{"formula": "delafossite AlCuO2", "sg": "R-3m", "case": "+0.8% (0001) biaxial strain", "expt.": "unstrained AlCuO2 (delafossite 3R, R-3m): hole mass 0.6 m_e (single crystal, in the basal plane, 300 K, ARPES)", "xc": "r2SCAN", "remark": "doubtful", "mh* (harmonic average over directions) [m₀]": 2.765}
{"formula": "In2Ca2O5", "sg": "Ima2", "case": "+1% (001) biaxial strain", "xc": "PBE", "remark": "doubtful", "mh* (harmonic average over directions) [m₀]": 0.908}
{"formula": "GeSiAs2O", "sg": "Cc", "case": "using the GeSiSb2O cell parameters", "xc": "PBEsol", "mh* (harmonic average over directions) [m₀]": 0.768}
{"formula": "Nb2Pb2O7", "sg": "Fd-3m", "case": "(001) biaxial strain, ε∥ = -2.4%, ε⊥ = 0", "xc": "LDA", "mh* (harmonic average over directions) [m₀]": 1.500}